Task: estimate the r2SCAN result for CaCu2GaGe [I4mm, No. 107].
Answer: density 5.909 g/cm³, mean distance to the nearest neighbour 2.578 Å, lattice constant a 4.169 Å, lattice constant c 10.01 Å and mean distance from the Cu site to its 4 nearest neighbours 2.428 Å

Task: estimate the r2SCAN result for YTiB4 [Pmmm, No. 47].
Answer: density 4.806 g/cm³, mean distance to the nearest neighbour 2.018 Å, mean distance from Y to its 12 nearest neighbours 2.604 Å and mean distance from Ti to its 12 nearest neighbours 2.505 Å

Q: What does r2SCAN give for ordered Ge0.625Sn0.375 [P-4m2, No. 115]?
A: The density is 5.468 g/cm³, the mean distance to the nearest neighbour is 2.581 Å, the lattice constant a is 4.245 Å, the lattice constant c is 12.12 Å and the mean distance from the Sn site to its 4 nearest neighbours is 2.723 Å.

Task: estimate the r2SCAN result for Mg3Ca [Pm-3m, No. 221].
Answer: density 1.736 g/cm³, mean distance to the nearest neighbour 3.368 Å, lattice constant a 4.763 Å and mean distance from the Ca site to its 12 nearest neighbours 3.368 Å

Task: estimate the r2SCAN result for Ni2Au [I4/mmm, No. 139].
Answer: density 13.46 g/cm³, mean distance to the nearest neighbour 2.493 Å, lattice constant a 2.748 Å, lattice constant c 10.27 Å and mean distance from the Ni site to its 12 nearest neighbours 2.612 Å

Task: estimate the PBEsol result for scheelite ErVO4.
Answer: density 6.822 g/cm³, mean distance to the nearest neighbour 1.825 Å, lattice constant a 4.992 Å, lattice constant c 11.02 Å and mean distance from the Er site to its 8 nearest neighbours 2.334 Å
In experiments on ErVO4 (I41/a), a = 5.003 Å (X-ray diffraction).

Task: estimate the r2SCAN result for PbHg3SeTe3 [R3m, No. 160].
Answer: density 7.203 g/cm³, mean distance to the nearest neighbour 2.825 Å, lattice constant a 4.581 Å, lattice constant c 48.37 Å and mean distance from the Pb site to its 4 nearest neighbours 3.157 Å

Task: estimate the r2SCAN result for CGe3Si8 [P3m1].
Answer: density 3.295 g/cm³, mean distance to the nearest neighbour 2.256 Å, lattice constant a 3.778 Å, lattice constant c 18.54 Å and mean distance from the C site to its 4 nearest neighbours 2.164 Å

Q: What does PBEsol give for Mn5Sn [Cmmm]?
A: The density is 8.886 g/cm³, the mean distance to the nearest neighbour is 2.426 Å, the lattice constant a is 3.813 Å, the lattice constant b is 10.14 Å, the lattice constant c is 3.803 Å and the mean distance from the Sn site to its 12 nearest neighbours is 2.686 Å.

Task: estimate the r2SCAN result for SrMg2Bi2 [P-3m1, No. 164].
Answer: density 5.734 g/cm³, mean distance to the nearest neighbour 3.042 Å, lattice constant a 4.814 Å, lattice constant c 7.995 Å and mean distance from the Mg site to its 4 nearest neighbours 2.947 Å

Task: estimate the r2SCAN result for HfRuCoAl [F-43m].
Answer: density 10.67 g/cm³, mean distance to the nearest neighbour 2.643 Å, lattice constant a 6.105 Å and mean distance from the Co site to its 8 nearest neighbours 2.643 Å

Task: estimate the r2SCAN result for Rh3Al5 [Fmm2, No. 42].
Answer: density 6.466 g/cm³, mean distance to the nearest neighbour 2.501 Å, lattice constant a 5.799 Å, lattice constant b 7.155 Å, lattice constant c 10.98 Å and mean distance from the Rh site to its 12 nearest neighbours 2.731 Å

Task: estimate the r2SCAN result for Au4Al2Sn3BiSb2 [I-42m, No. 121].
Answer: density 9.332 g/cm³, mean distance to the nearest neighbour 2.824 Å, lattice constant a 6.613 Å, lattice constant c 13.43 Å and mean distance from the Al site to its 4 nearest neighbours 2.726 Å

Q: What does r2SCAN give for SrZrCo2 [P4/mmm, No. 123]?
A: The density is 6.258 g/cm³, the mean distance to the nearest neighbour is 2.841 Å, the lattice constant a is 3.325 Å, the lattice constant c is 7.122 Å and the mean distance from the Sr site to its 14 nearest neighbours is 3.300 Å.

Q: What does r2SCAN give for ZnSnF6 [R-3, No. 148]?
A: The density is 5.530 g/cm³, the mean distance to the nearest neighbour is 2.023 Å, the lattice constant a is 6.611 Å, the lattice constant c is 7.094 Å and the mean distance from the Zn site to its 12 nearest neighbours is 2.562 Å.

Task: estimate the r2SCAN result for MnZnO2 [P-4m2, No. 115].
Answer: density 5.042 g/cm³, mean distance to the nearest neighbour 1.997 Å, mean distance from Zn to its 4 nearest neighbours 1.981 Å and mean distance from Mn to its 4 nearest neighbours 2.044 Å

Q: What does PBEsol give for Zn2Sn2Se3Te [Cm, No. 8]?
A: The density is 5.808 g/cm³, the mean distance to the nearest neighbour is 2.578 Å, the lattice constant a is 14.80 Å, the lattice constant b is 4.064 Å, the lattice constant c is 7.147 Å and the β of the conventional cell is 102.9 °.

Q: What does r2SCAN give for Rh3Ni [P-6m2, No. 187] (remark: not the ground state; doubtful)?
A: The density is 11.68 g/cm³, the mean distance to the nearest neighbour is 2.576 Å, the lattice constant a is 2.680 Å, the lattice constant c is 8.397 Å and the mean distance from the Rh site to its 12 nearest neighbours is 2.655 Å.

Task: estimate the PBEsol result for LaPtSb [F-43m, No. 216].
Answer: density 9.786 g/cm³, mean distance to the nearest neighbour 2.928 Å, lattice constant a 6.763 Å and mean distance from the La site to its 4 nearest neighbours 2.928 Å

Task: estimate the r2SCAN result for LaRu2SiGeN [I4mm].
Answer: density 7.554 g/cm³, mean distance to the nearest neighbour 2.153 Å, mean distance from Si to its nearest neighbour 1.736 Å and mean distance from Ge to its nearest neighbour 1.865 Å

Task: estimate the HSE06 result for Sc2NaCuO4 [R-3m, No. 166] (2/2 SL).
Answer: density 3.689 g/cm³, mean distance to the nearest neighbour 2.008 Å, lattice constant a 3.225 Å, lattice constant c 72.10 Å, mean distance from Cu to its 2 nearest neighbours 1.838 Å and mean distance from Na to its 2 nearest neighbours 2.102 Å

Q: What does r2SCAN give for CuPd2In3 [P4/mmm]?
A: The density is 9.984 g/cm³, the mean distance to the nearest neighbour is 2.812 Å, the lattice constant a is 3.311 Å, the lattice constant c is 9.419 Å and the mean distance from the Cu site to its 8 nearest neighbours is 2.799 Å.

Q: What does PBEsol give for Tl2PbICl3 [Cm, No. 8]?
A: The density is 5.388 g/cm³, the mean distance to the nearest neighbour is 2.959 Å, the lattice constant a is 16.25 Å, the lattice constant b is 4.382 Å, the lattice constant c is 8.389 Å and the β of the conventional cell is 118.8 °.

Q: What does r2SCAN give for ordered Zn0.25Hg0.75Te [Amm2, No. 38]?
A: The density is 7.258 g/cm³, the mean distance to the nearest neighbour is 2.752 Å, the lattice constant a is 4.558 Å, the lattice constant b is 9.137 Å, the lattice constant c is 12.94 Å and the mean distance from the Zn site to its 4 nearest neighbours is 2.697 Å.